α-lithium oxide, (111) in-plane biaxial strain of -0.8%
functional: DFT-PBEsol
atomic volume: 7.9 Å³ per atom
experimental value: unstrained Li2O (Fm-3m): volume 8.23 Å³/atom (diffraction)

ZrTi3Te4P2, 2D sheet, biaxial strain ε∥ = +1.5%
functional: DFT-PBEsol
density of electronic states g(E) within roughly 0.2 eV on either side of the Fermi level: 0.411 states/eV per atom
strain energy: 4.244 meV atom⁻¹
mean in-plane stress (σxx + σyy)/2 (negative in compression): 2.152 N/m